L12 ScRh3 by DFT (r2SCAN) -> average volume per atom 14.8 Å³/atom; vs lab value: volume = 14.81 Å³/atom (diffraction)
BiCu8In7Se8S8 (C2) by r2SCANh -> average volume per atom 23.2 Å³/atom